Simulation summary

Formula & Space group & System & experiment & Method & Remark & Result \\
\hline
CdHfN$_2$ & R$\bar{3}$m, rhombohedral & temperature: 600, bands: hse06, carriers: holes, doping: 19 & - & AMSET without the carriers' screening of phonons (r2SCAN's bands fitted to HSE06's, with spin-orbit coupling) & - & S (AMSET, p = 10¹⁹ cm⁻³, T = 600 K) 456 μV/K; peak thermoelectric power factor (PF) for holes calculated with AMSET at 600 K 25.0 μW/(cm K²); peak thermoelectric power factor (PF) for holes along the most favorable axis calculated with AMSET at 600 K 26.0 μW/(cm K²); ratio of the maximum p-type power factor along the best axis to the worst-axis power factor at the same carrier concentration (AMSET, 600 K) 1.1; figure of merit zT at 600 K and optimal hole doping, using an assumed value of κ$_l$ 0.88 \\
La$_2$Ti$_3$O$_9$ & C2/m, monoclinic & - & - & r2SCANh & - & electronic dielectric constant 5.40; min. optical phonon freq. (Γ point) -75 cm^-1; maximum phonon frequency ω$_{max}$ at Γ (with NAC) 910 cm^-1 \\
MgAl$_2$SnAs$_4$ & I$\bar{4}$, tetragonal & - & - & r2SCAN+rVV10 & - & ΔH$_f$ -0.49 eV/atom \\
(01$\bar{1}$1)-oriented CuPdTe$_2$ surface & P$\bar{3}$m1, trigonal & - & - & GGA-PBEsol & - & specific surface energy 0.44 J m-2 \\
PtTe$_2$ & R$\bar{3}$m, rhombohedral & - & PtTe2 (P-3m1): volume 24.43 Å³/atom (diffraction) & r2SCAN+rVV10 & - & volume per atom 27.1 Å³ per atom \\
Tb$_3$Al & Pm$\bar{3}$m, cubic & - & - & r²SCAN & 4f moments left out; the magnetic order is undecided & magnetic moment 0.18 Bohr magnetons per atom \\
CsGaSnTe4 & P4/n & - & - & r2SCAN+rVV10 & - & volume per atom 40.6 Å³ per atom \\
CaTaB$_4$ & P6/mmm, hexagonal & - & - & r²SCAN & - & ΔH$_f$ -0.59 eV/atom \\
Hf4CN3 & P4/mmm & - & - & GGA-PBEsol & - & theoretical density 13.72 g cm⁻³; formation energy ΔE$_{cp}$ relative to the most competing phases 14 meV per atom; DOS(E$_F$) 0.27 per eV per atom \\
orthorhombic ZnGeN$_2$ & Pna2$_1$, orthorhombic & temperature: 300 & - & Boltzmann equation in r2SCAN & - & lattice thermal conductivity (κ$_{xx}$ + κ$_{yy}$ + κ$_{zz}$)/3 at 300 K (r2SCAN, BTE) 63.51 W/(m·K); lattice thermal conductivity along the least conductive direction at 300 K (r2SCAN) 60.1 W/(m·K); κ$_L$ anisotropy (max/min) at 300 K from the r²SCAN phonon BTE 1.11; ⟨Γ/ω⟩ (phonon BTE, r2SCAN, 300 K) 0.72 %; wave-like tunneling fraction of the lattice thermal conductivity at 300 K from the Boltzmann transport equation with r2SCAN 0.33 % \\
3R-WSe$_2$ & - & - & - & r2SCAN+rVV10 & - & magnetic moment 0.00 Bohr magnetons per atom \\
V$_2$WRe & P4$_2$/mmc, tetragonal & - & - & r²SCAN & - & theoretical electronic band gap 0.00 eV \\
Sc$_2$ZrRu$_3$ & Cmmm, orthorhombic & - & - & r²SCAN & - & magnetic moment 0.00 Bohr magnetons per atom \\
(331)-oriented half-Heusler TiNiGe surface & F$\bar{4}$3m, cubic & spin-restricted & - & r2SCAN+rVV10 & may be polar & specific surface energy 2.65 J m-2 \\
(110)-oriented ScPtAs surface & F$\bar{4}$3m, cubic & - & - & r²SCAN & - & specific surface energy 1.43 J m-2 \\
K$_2$Ti$_4$O$_9$ & C2/m, monoclinic & - & - & r2SCAN+U & - & incompressibility 110 GPa \\
TaFe$_2$Ru$_9$Ga$_6$ & P$\bar{3}$1m, trigonal & - & - & r²SCAN & - & theoretical density 11.00 g cm⁻³; formation energy ΔE$_{cp}$ relative to the most competing phases 14 meV per atom; atomisation energy per atom 5.41 eV/atom; DOS(E$_F$) 0.72 per eV per atom \\
ordered Mg$_{0.5}$Zn$_{0.5}$O & P3m1, trigonal & bands: hse06, direction: fastest, kelvin: 300, field: 300, length: 50, deformation: 0.5 & - & ensemble Monte Carlo (on r2SCAN's valleys corrected by HSE06, with an input set by hand) & with an input chosen by hand, still rising where the simulation ends & electron peak velocity v$_{peak}$ 2.22 10⁷ cm/s \\
CsCuPTe2Se & P21/c & - & - & r²SCAN & - & volume per atom 33.6 Å³ per atom \\
zinc-blende GaSb & F-43m & (311) surface & - & r2SCAN+rVV10 & - & specific surface energy 0.76 J m-2 \\
HfNb$_3$C$_3$N & P4/mmm, tetragonal & - & - & r²SCAN & - & volume per atom 11.4 Å³ per atom \\
Pb$_4$Sn$_2$TaAsO$_{13}$ & C2, monoclinic & - & - & r2SCANh & - & theoretical direct gap E$_g$^dir 2.57 eV; theoretical density 8.90 g cm⁻³; formation energy ΔE$_{cp}$ relative to the most competing phases 43 meV per atom \\
TlPb$_2$BiAsF$_5$ & P3m1, trigonal & - & - & rev-vdW-DF2 & - & volume per atom 22.0 Å³ per atom \\
V2Mn5Co2Ga3 & I4mm & (001) surface & - & r²SCAN & - & specific surface energy 1.65 J m-2 \\